1. rhombohedral Mg3K6As4S13 (R3c, no. 161): HSE mean atomic volume 28 Å³ per atom
2. tetragonal Al4Ga4Fe17V7 (I4mm, no. 107): r2SCAN+DMFT at 600 K with a fixed double counting change in resistivity ρ on lowering the assumed scattering rate from Γ to Γ/10 37 %, κe(600 K) from paramagnetic DMFT 2.5 W m⁻¹ K⁻¹
3. orthorhombic AuIrBa6 (Fdd2, no. 43): linear response in r2SCAN electron-phonon coupling constant λ (r2SCAN) 0.17
4. cubic Pb3CaTe4 (Pm-3m, no. 221): derived from perturbation theory for the dielectric response (r2SCAN) largest principal refractive index 4.24, mean Born effective charge Z* of lead 5.63 e
5. orthorhombic Sn3Te2Se (Pnma, no. 62), temperature: 900, bands: hse06, carriers: electrons, doping: 19: strained cells' stresses (r2SCAN+rVV10) longitudinal modulus CL as entered in AMSET 48 GPa
6. LaYB4C4 (P4/mbm): r²SCAN net magnetization 0.0 μ_B/atom
7. ZnAlAsTe (R3m): r2SCAN+rVV10 formation energy -0.5 eV per atom
8. cubic MoIn3F6 (Fm-3m, no. 225), wavelength: 193: HSE index of refraction at λ = 193 nm (HSE06) 1.57, Δn at 193 nm (HSE06 bands) 0.031
9. Co4InGe3 (R3): r²SCAN rigidity modulus 70 GPa, Young's modulus 183 GPa
10. rhombohedral Fe6Ge16Si3 (R-3m, no. 166): r²SCAN formation energy 0.0 eV per atom
11. trigonal GeSi5 (P-3m1, no. 164): r2SCAN+rVV10 lattice thermal conductivity along the a axis at room temperature from the Boltzmann transport equation with r2SCAN 84.00 W m⁻¹ K⁻¹, κL along b at room temperature (r2SCAN, phonon BTE) 84.00 W m⁻¹ K⁻¹, lattice thermal conductivity along [001] at room temperature obtained by solving the BTE with r2SCAN force constants 41.65 W m⁻¹ K⁻¹, phonon mean free path at which the normalized cumulative κL reaches 0.5 (BTE with r2SCAN, T = 300 K) 294.2 nm, isotropic average of the lattice thermal conductivity tensor at room temperature without isotopic disorder (phonon Boltzmann equation, r2SCAN meta-GGA) 77.74 W m⁻¹ K⁻¹, 4-phonon to total scattering rate ratio for heat-carrying modes (phonon BTE, r2SCAN, 300 K) 7.0 %
12. KI (P63/mmc): r²SCAN mean atomic volume 45 Å³ per atom [measured: KI (Fm-3m): volume = 44.09 Å³/atom (diffraction)]